With DFT (PBEsol), we obtain for Ce4IrRuFe2Si4 in I-42m a volume of 18.4 Å^3/atom. With CHGNet 0.3.0 (machine-learned potential), we obtain for cubic Cu3O4 in Fd-3m a volume of 10.3 Å^3/atom. With DFT (PBEsol), we obtain for AlB2-type YB2 in P6/mmm a volume of 11.8 Å^3/atom. Measurements on it find a volume of 12.12 Å³/atom (diffraction). With PET-OMat-S (machine-learned potential), we obtain for rutile VO2 in P42/mnm (remark: doubtful: it relaxed to a cell whose proportions differ from the given one's by over 8%) a volume of 10.3 Å^3/atom. Experimentally, it has a volume of 9.77 Å³/atom (diffraction). Calculations on Pb5Se4Te in C2/m with DFT (PBEsol) yield a volume of 29.2 Å^3/atom. Calculations on trigonal Al2InGa3Sb6 in P31m with DFT (PBEsol) yield a volume of 29.7 Å^3/atom. Calculations on CdZnO2 in P-4m2 with DFT (PBEsol) yield a volume of 13.9 Å^3/atom. With r2SCAN+D3(BJ), we obtain for TaW2ZrS8 in Pmm2 a volume of 19.3 Å^3/atom. Calculations on trigonal NbGeCSi in P3m1 with PET-OMAD-S (machine-learned potential) yield a volume of 16.1 Å^3/atom. With DFT (PBEsol), we obtain for trigonal ordered Sn0.25Ge0.75 in P3m1 a volume of 25.7 Å^3/atom. Calculations on hexagonal Mo3TlTe3 in P6_3/m with PET-OMat-S (machine-learned potential) yield a volume of 27.0 Å^3/atom. In the lab, it shows a volume of 25.20 Å³/atom (diffraction). With DFT (PBEsol), we obtain for trigonal Zn2AsI in P3m1 a volume of 26.8 Å^3/atom. Calculations on cubic ordered Sc0.75Al0.25N in Pm-3m with r2SCAN meta-GGA yield a volume of 10.7 Å^3/atom. Calculations on orthorhombic TaTiCo6Al4 in Pmm2 with MACE-MPA-0 (machine-learned potential) yield a volume of 12.4 Å^3/atom. With DFT (PBEsol), we obtain for orthorhombic Ba2Sr2MoRuO8 in Amm2 a volume of 14.6 Å^3/atom. With PW91, we obtain for tetragonal CdIn in P4/nmm a volume of 25.2 Å^3/atom. With PET-MAD-S 1.6 (machine-learned potential), we obtain for cubic ordered HgSe0.25S0.75 in P-43m a volume of 27.0 Å^3/atom. Calculations on triclinic In6AlGaP8 in P1 with DFT (PBE) yield a volume of 24.9 Å^3/atom. With PET-OMAD-S (machine-learned potential), we obtain for monoclinic In3GaPSbAs2 in Pm a volume of 27.5 Å^3/atom. With vdW-DF-C09, we obtain for 1T-PtSe2 in P-3m1 a volume of 20.9 Å^3/atom. As measured, it has a volume of 20.18 Å³/atom (diffraction). With DFT (PBEsol), we obtain for tetragonal Sr2CaReS6 in I4/m a volume of 22.6 Å^3/atom. Calculations on In6P3SbAs2 in P31m with GFN1-xTB (tight binding) yield a volume of 28.1 Å^3/atom. Calculations on monoclinic Hg3ZnSe2TeS in Pm with Stillinger-Weber (force field) yield a volume of 27.1 Å^3/atom. Calculations on cubic NbC in F-43m with MACE-MPA-0 (machine-learned potential) yield a volume of 14.2 Å^3/atom. In experiments on NbC (Fm-3m), the volume is 11.16 Å³/atom (diffraction). Calculations on monoclinic CuInW2O8 in C2/c with CHGNet 0.3.0 (machine-learned potential) yield a volume of 12.3 Å^3/atom. Measurements on CuInW2O8 (C2/c) find a volume of 11.68 Å³/atom (diffraction). With MACE-MPA-0 (machine-learned potential), we obtain for BaSrInTaO6 in I4/mmm a volume of 14.6 Å^3/atom. With SevenNet-0 (machine-learned potential), we obtain for trigonal BaGaSn4 in P3m1 a volume of 29.7 Å^3/atom. With r2SCAN meta-GGA, we obtain for NiAl5 in P2/m a volume of 14.5 Å^3/atom. With PET-MAD-S 1.6+D3(BJ) (machine-learned potential), we obtain for monoclinic In6P4SbAs in Cm a volume of 27.1 Å^3/atom. With Stillinger-Weber (force field), we obtain for Cd2Zn2S3Te in Pmm2 a volume of 24.3 Å^3/atom. With SevenNet-0 (machine-learned potential), we obtain for rhombohedral CdCoSn2O6 in R3 a volume of 12.6 Å^3/atom. Calculations on monoclinic PdNi5 in P2/m with DFT (PBEsol) yield a volume of 11.2 Å^3/atom.